{"formula": "Mg2Si3Te4S4", "sg": "I-42m", "xc": "HSE06 hybrid DFT", "calculated band gap [eV]": 2.8}
{"formula": "Ba2SnF8", "sg": "C2/m", "xc": "r2SCAN meta-GGA", "remark": "the crystal is unstable", "energy required to liberate one F2 molecule [eV per molecule]": 6.54}
{"formula": "BaTi3Ga5", "sg": "C2/m", "xc": "r2SCAN meta-GGA", "mean atomic volume [A^3/atom]": 20}
{"formula": "Y2CrNiSi4", "sg": "Pmmn", "xc": "r2SCAN meta-GGA", "bulk modulus K [GPa]": 114}
{"formula": "Al3Si", "sg": "Pmma", "xc": "r2SCAN meta-GGA", "E_f [eV/atom]": 0.0}
{"formula": "FeCoAg2", "sg": "P4/nmm", "xc": "r2SCAN meta-GGA", "remark": "the magnetic order is undecided", "net magnetization [Bohr magnetons per atom]": 1.2}
{"formula": "CuPdO2", "sg": "P42/mmc", "xc": "r2SCAN+U+rVV10", "shear modulus μ [GPa]": 27.2, "elastic modulus (E) [GPa]": 77.6}
{"formula": "Ti2VNi9", "sg": "P-6m2", "xc": "r2SCAN meta-GGA", "remark": "the magnetic order is undecided", "highest magnetic moment on any atom [μ_B]": 1.10, "magnetization [T]": 0.09, "absolute value of the spin polarization at EF [%]": 63, "lowest energy among non-FM spin configurations, referenced to FM [meV per magnetic atom]": 1}
{"formula": "barium hexaferrite (BaFe12O19)", "sg": "P63mc", "xc": "r2SCAN, an upper bound", "energy gain from the polar distortion [meV per atom]": 0.0, "polarisation switching energy barrier Eb [meV per atom]": 0.0}
{"formula": "Cs3LiGe4", "sg": "Pnma", "xc": "HSE06 hybrid DFT", "calculated Eg^dir [eV]": 1.61, "calculated band gap with SOC [eV]": 1.61}
{"formula": "SnGeS3", "sg": "C2/m", "measured": "SnGeS3 (monoclinic): band gap = 2.23 eV; SnGeS3 (P21/c): band gap = 2.23 eV", "xc": "HSE06 hybrid DFT", "calculated Eg^dir [eV]": 2.59, "calculated band gap with SOC [eV]": 2.37}
{"formula": "LaYIrO5", "sg": "C2/m", "xc": "r2SCAN meta-GGA", "highest magnetic moment on any atom [μ_B]": 0.86, "magnetization [T]": 0.00, "lowest energy among non-FM spin configurations, referenced to FM [meV per magnetic atom]": -35.6}